Simulation summary

Mg1 N4 Si2 Sn1 [Cm, monoclinic] was studied in PET-OMAD-S (machine-learned potential), where its E_f equals -0.80 eV per atom. Hf1 O4 Ti1 [P4̄m2, tetragonal] was studied in PBEsol, where its atomic volume equals 10.2 A^3/atom. PtPdTe2Se2 [Pm] was studied in PBE+D3(BJ), where its mean density of states in a window of roughly ±0.4 eV centred on EF equals 0.392 states/eV per atom. Within SevenNet-l3i5 (machine-learned potential), Cd1 Mg1 O4 Zn2 [P4/mmm, tetragonal] (2 + 2 superlattice) is found to have an E_f of -1.51 eV per atom. Li2 Nb1 O7 Sr1 Ta1 [P4/mmm, tetragonal] (2 + 2 superlattice) was studied in LDA (remark: doubtful: it includes the strain energy of another functional's geometry), where its E_f equals -3.08 eV per atom. Within LDA, a 2D slab of Se1 Te1 W1 (two layers, turned 180°, Te over Se) is found to have a theoretical smallest valence-to-conduction band gap at the same k-point of 0.950 eV. Within PET-OMAD-S (machine-learned potential), As1 In2 Li4 Sb1 [Pmma, orthorhombic] (2 + 2 superlattice) is found to have an E_f of -0.36 eV per atom. La1 O3 Y1 [P3m1, trigonal] (1 + 1 superlattice) was studied in PET-MAD-S 1.6 (machine-learned potential), where its atomic volume equals 15.0 A^3/atom. MoWGe2Si2 [Cmm2] (2 + 2 superlattice) was studied in PBEsol, where its atomic volume equals 14.4 A^3/atom. Within r2SCAN, As1 In3 N1 P1 [P3m1, trigonal] is found to have a mean density of states in a window of roughly ±0.4 eV centred on EF of 0.102 states/eV per atom. A 2D slab of Mo1 S2 was studied in PET-OMat-S+D3(BJ) (machine-learned potential), where its E_f equals -0.93 eV per atom. Within rVV10, a 2D slab of C (two layers, parallel, C over C) is found to have an a-axis lattice constant of 2.471 Å, a nearest-neighbor distance averaged over all atoms of 1.427 Å, a separation of the outermost nuclei along the surface normal of 3.597 Å and a center-to-center interlayer distance of 3.597 Å. A 2D slab of S1 Se1 Zr1 was studied in r2SCAN, where its theoretical energy gap equals 0.93 eV. A 2D slab of Hf1 S1 Te1 (two layers, turned 180°, S over Hf) was studied in PBE+D3(BJ), where its mean density of states in a window of roughly ±0.2 eV centred on EF equals 0.302 states/eV per atom and its binding energy per unit area between the two layers equals 0.407 J/m^2. Within CHGNet 0.3.0 (machine-learned potential), fcc Sc is found to have an atomic volume of 24.7 A^3/atom. As measured, Sc (Fm-3m) has a volume of 23.41 Å³/atom (diffraction). Mo2 S4 Se3 Te1 W2 [Pm, monoclinic] (1 + 1 superlattice) was studied in GFN1-xTB (tight binding) (remark: doubtful: it relaxed to a cell whose proportions differ from the given one's by over 8%), where its electron effective mass equals 0.77 m_e. Within MACE-MPA-0 (machine-learned potential), N3 Nb2 Ta1 [Cm, monoclinic] is found to have an E_f of -1.09 eV per atom. Within optB86b-vdW, a 2D slab of Hf1 Se2 (two layers, turned 180°, Se over a hollow) is found to have an E_vac − E_CBM of 5.70 eV. Al2 As1 Sb1 [P4̄m2, tetragonal] (1 + 1 superlattice) was studied in mBJ, where its hole conductivity effective mass (directional harmonic mean) equals 0.255 m_e. omeiite (OsAs₂) was studied in PBEsol, where its hole conductivity effective mass (directional harmonic mean) equals 1.175 m_e and its highest Gamma-point phonon wavenumber of the calculated cell equals 323.8 1/cm. Within PBE+D3(BJ), a sheet of BiSbSe3 (two layers, turned 180°, Se over Bi) (remark: doubtful) is found to have an E_vac − E_CBM of 5.02 eV. Within r2SCAN+rVV10, a 2D slab of Mo1 Te2 (two layers, turned 180°, Te over Te) is found to have an ionization energy of 5.02 eV. NaCl-type HfC was studied in PBE, where its ρ equals 12.61 g cm⁻³, its nearest-neighbor distance averaged over all atoms equals 2.324 Å, its a-axis lattice constant equals 4.647 Å and its mean C–neighbor distance (6 nearest neighbors) equals 2.324 Å. When HfC (Fm-3m) is measured, the density is 12.76 g/cm³ (cubic, theoretical (fully dense)) and a = 4.64 Å. FePt2Cu [P4/mmm] was studied in r2SCAN (remark: not the ground state), where its mean density of states in a window of roughly ±0.4 eV centred on EF equals 0.574 states/eV per atom, its spin polarization ratio near the Fermi energy equals -51.08 % and its maximum local spin moment equals 3.457 μB. Cd1 Hg1 Se2 Te2 Zn2 [Pmm2, orthorhombic] (1 + 1 superlattice) was studied in RPBE (remark: doubtful: it includes the strain energy of another functional's geometry), where its E_f equals -0.37 eV per atom. PtSTe [P3m1] was studied in rSCAN (remark: doubtful: it includes the strain energy of another functional's geometry), where its E_f equals -0.35 eV per atom. C4 Hf1 Zr3 [Cmmm, orthorhombic] was studied in PBEsol, where its theoretical energy gap equals 0.00 eV. HfZrTi2Si4 [Pm] (1 + 1 superlattice) was studied in PBEsol, where its mean density of states in a window of roughly ±0.4 eV centred on EF equals 0.362 states/eV per atom. A sheet of InGaSeTe (two layers, parallel, Se over Te) was studied in PBE0@PBE (remark: doubtful), where its ionization energy equals 5.36 eV. In2Al2P2BiSb [Pm] (1 + 1 superlattice) was studied in MACE-MPA-0 (machine-learned potential), where its atomic volume equals 28.0 A^3/atom. Within r2SCAN, Br2 Cs1 Rb1 [P4/mmm, tetragonal] (2 + 2 superlattice) is found to have an atomic volume of 37.8 A^3/atom. Within HSEsol, a 2D slab of Cl2 Mg1 (two layers, turned 180°, Cl over Cl) is found to have a theoretical energy gap of 7.22 eV.